Q: What does r2SCAN give for orthorhombic BaPdS2O (Cmcm)?
A: The atomic volume is 20.3 Å³/atom.

Task: estimate the HSEsol result for tetragonal Gd3S2F4 (I4/mmm).
Answer: calculated band gap Eg 0.00 eV

Task: estimate the vdW-DF result for orthorhombic CrNi2 (Pnma) (remark: doubtful: it includes the strain energy of another functional's geometry).
Answer: heat of formation 0.09 eV per atom

Q: What does SevenNet-l3i5 (machine-learned potential) give for monoclinic Pt4NiCu5 (C2/m)?
A: The modulus of rigidity (Hill average) is 54.23 GPa, the VRH-averaged elastic modulus E is 147.3 GPa, the Poisson's ratio (Hill) is 0.358, the longitudinal wave velocity of the polycrystalline aggregate is 4.123 km s⁻¹, the transverse wave speed cT in a polycrystalline solid is 1.937 km s⁻¹ and the Debye temperature from elastic wave velocities is 274.1 K.

Task: estimate the PBEsol result for tetragonal Cu2MnGeSe4 (I-42m).
Answer: softest optical mode frequency at q = 0 (negative if unstable) 54.15 1/cm

Task: estimate the r2SCAN result for monoclinic Ba3Cd2P4 (C2/m).
Answer: DOS within ~0.2 eV of EF 0.293 states/eV per atom

Q: What does PBEsol give for hexagonal GeSe (P6_3/mmc) (at a pressure of 2 GPa)?
A: The atomic volume is 21.1 Å³/atom.
As measured, GeSe (Pnma) at ambient pressure has a volume of 22.57 Å³/atom (diffraction).

Task: estimate the r2SCAN result for tetragonal CsRb2RhO4 (I-4m2) (under uniaxial strain of -3% in the [001] direction, other dimensions fixed).
Answer: maximum site-projected spin moment 0.929 μ_B, energy difference ΔE with respect to the unstrained lattice 2.844 meV atom⁻¹ and uniaxial stress (tension positive) -1.285 GPa

Q: What does PBEsol give for tetragonal Rh5Fe (P4/mmm) (at a pressure of 15 GPa) (remark: not the ground state)?
A: The volume change is -4.957 %.

Task: estimate the MEAM (force field) result for MoPt2 (Immm) (at 4 GPa).
Answer: atomic volume 14.7 Å³/atom
When MoPt2 (Immm) at ambient pressure is measured, the volume is 15.06 Å³/atom (diffraction).

Q: What does HSE06@PBE give for rhombohedral Zn2Ga3AlO8 (R-3m) ([1-100]–[0001] shear strain: +3.6%)?
A: The calculated band gap Eg is 4.64 eV.

Q: What does LDA give for hexagonal ZrScB4 (P6/mmm)?
A: The heat of formation is -1.02 eV per atom.